crystal, space group, case, functional, remark, result, expt.
tetragonal CaRb2Cl2I2, I4/mmm, +1% biaxial strain in the (001) plane, PBEsol, -, static dielectric constant ε0 9, -
La2NiAs2, I4/mmm, -, HSE06, -, cell volume per atom 27 Å³/atom, -
PtNi3O6, R3, -, AM05, doubtful: the gap is so narrow that the bands may be crossed or inverted, theoretical E_gap 0.1 eV, -
AgIr2Cu, P4/mmm, -, LDA, -, theoretical E_gap 0.0 eV, -
Nb2PdSi2, Immm, -, r²SCAN, -, electronic DOS in a window of about ±0.2 eV centered on the Fermi energy 0.307 states/eV per atom, -
orthorhombic HfSc2O2, Immm, -, MACE-MPA-0 (machine-learned potential), -, lowest optical phonon frequency at Γ (imaginary shown as negative) 136.1 cm-1, -
monoclinic Ir3Rb2CsS6, Cm, +2% biaxial strain in the (001) plane, r²SCAN, -, E_strained − E_unstrained 9.870 meV atom⁻¹; average in-plane stress (tensile positive) 3.556 GPa, -
Zr5Hg, P4/mmm, on the lattice of Zr5Zn, MS-PBEl, -, electronic DOS in a window of about ±0.2 eV centered on the Fermi energy 1.274 states/eV per atom, -
monoclinic AlPO4, P21, -, HSE06, -, minimum first-shell coordination distance d_min of Al 1.725 Å; longest Al–X distance (X = first-shell neighbor) 1.737 Å, -
trigonal MgKAsCl6, P312, on the lattice of KMgSbCl6, B3PW91, -, theoretical Eg^dir 4.881 eV, -
hexagonal TaSe2, P-6m2, -1% biaxial strain in the (0001) plane, HISS+SOC, -, theoretical E_gap 0.0 eV, "unstrained TaSe2 (P63/mmc): band gap = 0 eV (a metal, no gap)"
triclinic Ga5Al3C2O8, P1, -, SevenNet-0+D3(BJ) (machine-learned potential), -, "shear modulus (VRH average) 44.93 GPa; Young's modulus E in the Hill approximation 119.3 GPa; highest zone-center phonon frequency of the computed cell 827.7 cm-1; E_mix (ref. Al4CO4 and Ga4CO4, both Cmc21) -7.439 meV atom⁻¹; Poisson's ratio νH in the Hill approximation 0.328; aggregate compressional wave velocity VP 6.603 km s⁻¹", -
orthorhombic IrV, -, +1.2% uniaxial strain along [010], SG4, without LO-TO splitting, highest phonon wavenumber at q = 0 (without LO–TO splitting) 341 cm-1, -
cubic perovskite TaRbO3, -, -, PBEsol, -, cell volume per atom 13 Å³/atom, TaRbO3 (C2/m): volume = 16.53 Å³/atom (diffraction)
rock-salt HfN, Fm-3m, -, r²SCAN, -, electronic DOS in a window of about ±0.2 eV centered on the Fermi energy 0.296 states/eV per atom; mean magnitude of the group velocity on the Fermi surface 11.14 10⁵ m/s; ħω_p (directional average) 9.337 eV; direction-averaged ρλ 6.544 10⁻¹⁶ Ω m², "HfN (Fm-3m): plasma energy = 7.3 eV (film, 295 K, Drude-Lorentz fit to published optical spectra)"
trigonal La2K2SSe3, P3m1, -, SevenNet-0+D3(BJ) (machine-learned potential), -, shear modulus (VRH average) 18.09 GPa; Young's modulus E in the Hill approximation 46.66 GPa; C11 62.94 GPa; C12 26.37 GPa; C13 24.62 GPa; C33 56.76 GPa, -
orthorhombic GaNaFr2Cl3F3, Fmm2, -, r2SCAN+D3(BJ)-ATM, -, electron band mass 0.47 m0, -
monoclinic In3Cd3P3Se2S, Cm, at 1.5 GPa, HSE06, -, lowest optical phonon frequency at Γ (imaginary shown as negative) 45.18 cm-1, -
YSc2InN4, I-4m2, -, HSE06, -, theoretical E_gap 1.8 eV, -
monoclinic BiNiIn2AgSb, C2, at 4 GPa, MACE-MPA-0 (machine-learned potential), -, lowest optical phonon frequency at Γ (imaginary shown as negative) 24.79 cm-1, -
Y2Si3, Imm2, -, LDA, -, electronic DOS in a window of about ±0.2 eV centered on the Fermi energy 0.329 states/eV per atom, -
tetragonal AuLaBaO4, I4mm, on the lattice of BaLaCuO4, r2SCAN+D4, -, electronic DOS in a window of about ±0.2 eV centered on the Fermi energy 0.295 states/eV per atom, -
trigonal Zr3Ti2S4Se6, P3m1, -, PBEsol, doubtful: it includes the strain energy of another functional's geometry, formation energy per atom -1.3 eV/atom, -
orthorhombic Cu2Ru4MoW, Amm2, -, LDA, doubtful: it includes the strain energy of another functional's geometry, formation energy per atom 0.1 eV/atom, -
orthorhombic Ag3La2Si, Pmm2, -, AM05, -, theoretical E_gap 0.0 eV, -
tetragonal RuYLa2Ca, P4/mmm, on the lattice of SrLa2YRu, HISS+SOC, -, electronic DOS in a window of about ±0.2 eV centered on the Fermi energy 0.794 states/eV per atom, -
rhombohedral Pd2SrSb, R-3m, -, PET-OMAD-S (machine-learned potential), -, lowest optical phonon frequency at Γ (imaginary shown as negative) 59.28 cm-1, -
tetragonal HgZn2BeTe4, P-42m, -, PBEsol, -, lowest optical phonon frequency at Γ (imaginary shown as negative) 35.82 cm-1, -
tetragonal CuTi3, I4/mmm, -, PBEsol, -, cell volume per atom 15 Å³/atom, CuTi3 (P4/mmm): volume = 15.53 Å³/atom (diffraction)
ZrAuAg2, I4/mmm, -, PBEsol, -, theoretical E_gap 0.0 eV, -
orthorhombic ZnNiRuHf, Pmmm, -, optPBE-vdW, -, formation energy per atom -0.5 eV/atom, -
AgAlSiTe4, I-4, -, r2SCAN+rVV10, -, theoretical E_gap 1.4 eV, -